Calculations on the (001) face of IrSiTa (Pnma, no. 62) (film 14.5 angstroms in thickness) with HSE12s yield a calculated band-gap energy of 0.00 eV.
With HSE06, we obtain for the (10-10) face of CaSb (P6₃/mmc, no. 194) (film 4.1 angstroms in thickness) a calculated band-gap energy of 0.00 eV.
Calculations on AgO₂Pt (P2/m, no. 10) with r2SCAN+SOC yield a calculated band-gap energy of 0.65 eV.
With HISS, we obtain for the (010) face of BiO₄V (Pbcn, no. 60) (film 11.9 angstroms in thickness) a calculated band-gap energy of 4.55 eV.
Calculations on a two-dimensional crystal of Ga₂SeTe (C2/m, no. 12) (2-layer) with r2SCAN+D3(BJ) yield a calculated band-gap energy of 1.47 eV. Experimentally, GaTe0.5Se0.5 (alloy, monoclinic, C2/m) has a band gap of 1.8 eV (nanostructure, photoluminescence).
Calculations on a thin (0001)-oriented layer of MoRu₂ (around 13 Å in thickness) with HSE12s yield a calculated band-gap energy of 0.00 eV.
Calculations on CaPPt (P6₃/mmc, no. 194) with PBEsol yield a calculated band-gap energy of 0.00 eV.
Calculations on the (11-20) surface of BaPdO3 (P63mc) (8.5 Å film) with HSE06 yield a calculated band-gap energy of 2.81 eV.
With optB86b-vdW, we obtain for MoNbTa₂W₆ (Amm2, no. 38) a calculated band-gap energy of 0.00 eV.
Calculations on Hf₂Ta₃ (C2/m, no. 12) with HSE06 yield a calculated band-gap energy of 0.00 eV.
Calculations on the (100) face of CeSe₃Yb (Cmcm, no. 63) (film 6.0 angstroms in thickness) with HSE06 yield a calculated band-gap energy of 0.43 eV.
With HSE06, we obtain for the (100) face of AlGe₂Pd₇ (I4/mmm, no. 139) (film 4.0 angstroms in thickness) a calculated band-gap energy of 0.00 eV.
With HSE06, we obtain for the (110) face of Ag₂GeHgS₂Se₂ (Fmm2, no. 42) (film 8.6 angstroms in thickness) a calculated band-gap energy of 1.41 eV.
With SOGGA, we obtain for PbCGe2Si6 (Cm) a calculated band-gap energy of 0.00 eV.
With r2SCAN, we obtain for a thin (001)-oriented layer of Au₂Cu₂PdZn₂ (around 12 Å in thickness, indices relative to the ordered structure's axes) a calculated band-gap energy of 0.00 eV.
With GAM, we obtain for Ag₂S₂SnTe (Cmc2₁, no. 36) a calculated band-gap energy of 0.67 eV.